Computed values

Calculations on Au4GeO4 (P42/n) with r²SCAN yield an atomic volume of 16 A^3/atom.

Calculations on lanthanum vanadium oxide (La11V4O26) (P-1, no. 2) with r²SCAN yield an atomic volume of 16 A^3/atom.

With r2SCAN+rVV10, we obtain for H1 I1 Mg1 S1 (P6_3mc, no. 186) an atomic volume of 23 A^3/atom.

With r²SCAN, we obtain for K2WO4 (dipotassium tungstate) (C2/m, no. 12) an atomic volume of 18 A^3/atom. In experiments on K2WO4 (C2/m), the volume is 18.36 Å³/atom (diffraction).

Calculations on Co5Ga intermetallic (C2/m, no. 12) with r²SCAN yield an atomic volume of 11 A^3/atom.

With r2SCAN+rVV10, we obtain for rock-salt barium selenide an atomic volume of 36 A^3/atom. Measurements on it find a volume of 35.94 Å³/atom (diffraction).

Calculations on Ge1 S2 Sc4 (Cmcm, no. 63) with r²SCAN yield an atomic volume of 19 A^3/atom.

Calculations on magnesium tungsten oxide (Mg3WO6) (P2_1/c, no. 14) with r²SCAN yield an atomic volume of 10 A^3/atom.